WC-type niobium nitride in P-6m2, no. 187 was studied in r2SCAN+D3(BJ), where its N(E) within ~0.2 eV of E$_F$ equals 0.090 states/eV per atom.

Within PBEsol, BaHgAsH in P4/nmm (-1% biaxial strain in the (001) plane) is found to have a N(E) within ~0.2 eV of E$_F$ of 0.115 states/eV per atom, a strain-induced change in total energy of 0.394 meV atom⁻¹ and an average in-plane stress (σ$_{xx}$ + σ$_{yy}$)/2 (tensile > 0) of -0.407 GPa.

CaFeO4 in I41/a was studied in HSE06, where its lowest q = 0 optical phonon frequency ν$_{opt}$ (minus sign if imaginary) equals 120.0 cm⁻¹.

In experiments on CrCoPt2 (P4/mmm), the volume is 13.66 Å³/atom (diffraction). Within r2SCAN, CrCoPt$_2$ in P4/mmm, no. 123 is found to have a mean atomic volume of 14 Å^3/atom.

Ni3C in R-3c (-1.2% biaxial strain in the (0001) plane) was studied in r2SCAN (remark: without LO-TO splitting), where its highest-frequency Γ mode without LO–TO splitting equals 694 cm⁻¹.

ordered FeSi$_{0.5}$Ge$_{0.5}$ in P4/mmm, no. 123 was studied in LDA, where its elastic stiffness constant C$_{13}$ equals 148.1 GPa, its elastic stiffness constant C$_{33}$ equals 450.0 GPa, its elastic stiffness constant C$_{44}$ equals 66.22 GPa, its ν$_{VRH}$ equals 0.333, its polycrystalline longitudinal sound velocity equals 6.703 km s⁻¹ and its transverse wave speed c$_T$ in a polycrystalline solid equals 3.354 km s⁻¹.

Within vdW-DF3-opt1, TiMoCN in I-4m2, no. 119 is found to have a ΔH$_f$ of -0.9 eV per atom.

AgSnCl$_3$ in P1, no. 1 was studied in SevenNet-l3i5+D3(BJ) (machine-learned potential), where its lowest q = 0 optical phonon frequency ν$_{opt}$ (minus sign if imaginary) equals 27.95 cm⁻¹.

Within r2SCAN, InAl$_3$Ga$_3$P$_4$Sb$_3$ in Cm, no. 8 (+3% biaxial strain in the (001) plane) is found to have a lowest q = 0 optical phonon frequency ν$_{opt}$ (minus sign if imaginary) of 44.35 cm⁻¹.

Ir$_4$PdAuZn$_6$ in I4/mmm, no. 139 (+2% uniaxial strain along [001]) was studied in BLYP, where its N(E) within ~0.4 eV of E$_F$ equals 0.459 states/eV per atom.

strontium dialuminate (SrAl$_4$O$_7$) in C2/c, no. 15 (+1% biaxial strain in the (001) plane) was studied in SCAN+rVV10, where its strain-induced change in total energy equals 1.655 meV atom⁻¹ and its average in-plane stress (σ$_{xx}$ + σ$_{yy}$)/2 (tensile > 0) equals 2.168 GPa.

Within r2SCAN+rVV10, Sn$_3$TeSe$_5$ in R3, no. 146 is found to have a length of lattice vector a of 6.712 Å, a cell length c of 19.00 Å, a volumetric mass density of 5.902 g cm⁻³, a mean nearest-neighbor separation of 2.733 Å, a minimum first-shell distance around Sn of 2.711 Å and a distance from tin to the furthest atom in its first coordination sphere of 2.901 Å.

Within HISS, Mg$_3$Nb$_2$O$_8$ in C2/m, no. 12 (-1.5% uniaxial strain along [001]) is found to have a calculated direct band gap of 7.094 eV, a strain-induced change in total energy of 1.295 meV atom⁻¹ and a tension-positive uniaxial stress of -2.367 GPa.

As measured, LiF (Fm-3m) has a band gap of 14.2 eV (bulk). rock-salt lithium fluoride was studied in LDA, where its calculated E$_{gap}$ equals 8.9 eV.

Within CAM-B3LYP+SOC, AgCuCdSiTe$_4$ in I-4, no. 82 is found to have a calculated E$_{gap}$ of 3.3 eV.

Hg$_2$SnGeP$_4$ in I-4, no. 82 was studied in PBEsol (remark: without LO-TO splitting), where its highest-frequency Γ mode without LO–TO splitting equals 358 cm⁻¹.